First-principles data

Formula	Symmetry	System	Method	Result	measured
γ-gallium(II) selenide	-	-	PBE+D3(BJ)	B0 31 GPa	GaSe (P-6m2): bulk modulus = 34 GPa (give or take 2, by compression)
Cs2CuScCl6	P-3m1, #164	-1% isotropic strain within the (11-20) plane	SevenNet-l3i5 (machine-learned potential)	V/N 29.5 Å³/atom	-
Ga3Al3As5Sb	P3m1, #156	+1% isotropic strain within the (0001) plane	GGA-PBEsol	strain perpendicular to the (0001) plane -0.499 %	-
CdSbS2Br	C2/m, #12	uniaxially strained by -1.5% along [100]	r²SCAN	distance from S to its farthest first-shell neighbor 2.993 angstrom; mean transverse normal strain 0.393 %	-